Q: What does DFT (r2SCAN) give for trigonal CsInW2O8 (P-3m1)?
A: The self-trapping energy EST for electrons is 0.94 eV, the energy of the self-trapped electron level below the conduction band edge is 2.43 eV and the W-centered electron polaron level depth is 2.43 eV.

Task: estimate the r2SCAN+U result for triclinic Ba4Fe3Cr(SO4)8 (P-1) (remark: the magnetic order is undecided).
Answer: largest local moment 3.49 Bohr magnetons, Js 0.00 T and energy of the lowest non-ferromagnetic order relative to the ferromagnetic state -1 meV per magnetic atom

Task: estimate the DFT (r2SCAN) result for orthorhombic Tb5NiBi2(001) (Pnma).
Answer: surface energy γ 0.80 J/m2

Q: What does DFT (r2SCAN) give for monoclinic Hf26N35(001) (C2/m)?
A: The workfunction is 5.94 eV.

Task: estimate the DFT (r2SCAN) result for Ni3Cu2Pb (P4/nmm).
Answer: Wulff-averaged surface energy 0.56 J/m2, surface area fraction of the dominant form on the equilibrium crystal shape 73 %, degree of flatness of the equilibrium particle shape 5.5, elongation of the equilibrium morphology 1, sphericity of the Wulff shape 0.60 and formation energy at a particle size of 5 nm 0.189 eV/atom

Q: What does r2SCAN+U+rVV10 give for orthorhombic Y2CuO4 (Cmce)?
A: The density is 5.83 g/cm3 and the decomposition energy (negative if stable) is 11 meV atom⁻¹.

Q: What does DFT (r2SCAN) give for RePt6Ge (Fm-3m)?
A: The average volume per atom is 15.2 A^3/atom.

Task: estimate the DFT (r2SCAN) result for monoclinic ScHf6TiN10 (C2/m).
Answer: shear modulus 138 GPa and Young's modulus E 348 GPa

Task: estimate the DFT (r2SCAN) result for trigonal Cu6BN(0001) (P-3m1).
Answer: surface energy γ 0.06 J/m2

Task: estimate the DFT (r2SCAN) result for Bi2OF4 (Cmcm).
Answer: density 8.17 g/cm3, decomposition energy (negative if stable) 71 meV atom⁻¹ and cohesion energy 3.83 eV/atom

Task: estimate the DFT (r2SCAN) result for cubic TiFe4Si3 (Im-3m).
Answer: bulk modulus B 264 GPa

Q: What does DFT (r2SCAN) give for trigonal Co4Ni4IrCu3(0001) (P-3m1)?
A: The r2SCAN molecular adsorption energy of CH4 is -0.09 eV.

Q: What does the study of adsorption in HSE06 (starting from r2SCAN's structures) give for the (100) surface of Zr7ReN8 (Fm-3m)?
A: The E_ads(H) from HSE06 is -1.34 eV.

Task: estimate the DFT (r2SCAN) result for hexagonal LaCo2Al9 (P6/mmm).
Answer: average volume per atom 17.1 A^3/atom

Task: estimate the DFT (r2SCAN) result for Zr2Ni2H5 (Amm2).
Answer: density 6.53 g/cm3, decomposition energy (negative if stable) 30 meV atom⁻¹, cohesion energy 4.07 eV/atom and total DOS at the Fermi energy 0.32 per eV per atom

Task: estimate the r2SCAN+rVV10 result for hexagonal Sr4MgSiTe2Se (P63/mmc).
Answer: average volume per atom 32.1 A^3/atom

Task: estimate the hybrid DFT (HSE06) result for tetragonal Ag2CuPS4 (I-42m).
Answer: ΔEf -0.27 eV/atom

Task: estimate the DFT (r2SCAN) result for monoclinic SrPb2NdGaTi3O12 (P21).
Answer: average volume per atom 12.0 A^3/atom

Task: estimate the DFT (r2SCAN) result for NiAs-type NiTe (P63/mmc).
Answer: density 8.36 g/cm3, decomposition energy (negative if stable) 46 meV atom⁻¹, cohesion energy 3.61 eV/atom and total DOS at the Fermi energy 0.62 per eV per atom
As measured, it has a density of 8.5 g/cm³ (NiAs type, X-ray density, X-ray powder diffraction) and a cohesive energy of 660 kJ/mol (heats of formation).

Task: estimate the r2SCAN+rVV10 result for trigonal In6AsP5 (P3m1).
Answer: net magnetic moment μ 0.00 μB per atom

Task: estimate the DFT (r2SCAN) result for TlInSe2 (R-3m).
Answer: density 7.27 g/cm3, decomposition energy (negative if stable) 25 meV atom⁻¹ and cohesion energy 3.04 eV/atom
In the lab, TlInSe2 (tetragonal, I4/mcm) shows a density of 7.18 g/cm³ (single crystal, 293 K).

Q: What does r2SCAN+rVV10 give for cubic La3Pd3Sb4 (I-43d)?
A: The average volume per atom is 25.0 A^3/atom.

Task: estimate the DFT (r2SCAN) result for tetragonal Ta4Pt5Ge5(101) (I-4) (remark: may be polar).
Answer: surface energy γ 2.00 J/m2

Task: estimate the DFT (r2SCAN) result for skutterudite Co2Ge3S3(01-12) (NSP calculation) (remark: may be polar).
Answer: surface energy γ 1.27 J/m2

Task: estimate the DFT (r2SCAN) result for phenacite-type Li2MoO4(3-1-21).
Answer: surface energy γ 0.49 J/m2

Task: estimate the DFT (r2SCAN) result for the (103) surface of Ta2Ru4SnGe (I41/amd).
Answer: workfunction 4.03 eV

Task: estimate the r2SCAN+rVV10 result for hcp Cd (P63/mmc).
Answer: average volume per atom 21.2 A^3/atom
In the lab, it shows a volume of 21.59 Å³/atom (diffraction).

Task: estimate the hybrid DFT (HSE06) result for cubic TeO2 (Ia-3).
Answer: theoretical direct band gap 2.77 eV, density 5.40 g/cm3 and decomposition energy (negative if stable) 85 meV atom⁻¹
Measurements on TeO2 (alpha-TeO2 (paratellurite), P41212) find a smallest direct gap of 3.79 eV (powder, diffuse reflectance spectroscopy). Measurements on TeO2 (tetragonal, P41212) find a density of 5.99 g/cm³ (298 K, X-ray density).

Task: estimate the a learned potential, harmonic, on a structure that the potential relaxed and DFT didn't result for anatase TiO2 (I41/amd).
Answer: lowest Γ-point optical phonon frequency from a machine-learned potential (negative if imaginary) 117 cm^-1, MLIP highest zone-center phonon frequency without the non-analytical correction 650 cm^-1, lowest phonon frequency at cell-doubling wavevectors from a machine-learning potential (negative if imaginary) 71 cm^-1, most negative phonon frequency (MLIP, 0 if no imaginary modes) 0 cm^-1, phonon ω_max (MLIP) 905 cm^-1 and mean phonon frequency ⟨ω⟩ (MLIP) 398 cm^-1
Experiment gives it a highest zone-centre phonon of 639 cm⁻¹ (anatase, powder, Raman).

Q: What does DFT (r2SCAN) give for tetragonal ZnAlAsTe (P-421m)?
A: The average volume per atom is 25.6 A^3/atom.

Task: estimate the DFT (r2SCAN) result for tetragonal Mn2FeB2 (P4/mbm).
Answer: shear modulus 164 GPa and Young's modulus E 394 GPa

Task: estimate the DFT (r2SCAN) result for the (41-50) surface of Nb6Tc7Al (R-3).
Answer: surface energy γ 3.00 J/m2